First-principles data

| Compound | Symmetry | System | experiment | Theory | Volume [Å³/atom] |
|---|---|---|---|---|---|
| monoclinic IrNi2RuSi4 | Pm | at 6 GPa | - | MACE-MPA-0 (machine-learned potential) | 12.8 |
| trigonal Ga3AlAs4 | P3m1 | - | - | DFT (PBEsol) | 22.8 |
| rhombohedral InAlPSb | R3m | - | - | DFT-LDA | 26.4 |
| trigonal Ni2Al | P-3m1 | +3% uniaxial deformation along [11-20] | - | r2SCAN meta-GGA | 11.3 |
| trigonal Ta2VSi3C6 | P3m1 | - | - | DFT (PBE) | 11.9 |
| orthorhombic Ge2BiIn3Se8 | C222 | - | - | DFT (PBE) | 26.4 |
| Pb2ZrSnO6 | P4mm | -1.5% biaxial strain in the (100) plane | - | PET-OMat-S (machine-learned potential) | 14.3 |
| orthorhombic W2O5 | Cmmm | - | - | DFT-LDA | 12.5 |
| tetragonal Gd2CuO4 | I4/mmm | - | volume = 12.75 Å³/atom (diffraction) | DFT (PBE) | 13.1 |
| Ca3Cd8 | Im-3m | - | - | r2SCAN meta-GGA | 25.4 |
| cubic ScN | - | - | volume = 11.39 Å³/atom (diffraction) | DFT (PBE) | 11.5 |
| selenospinel CuRh2Se4 | - | at 10 GPa | - | r2SCAN meta-GGA | 18.0 |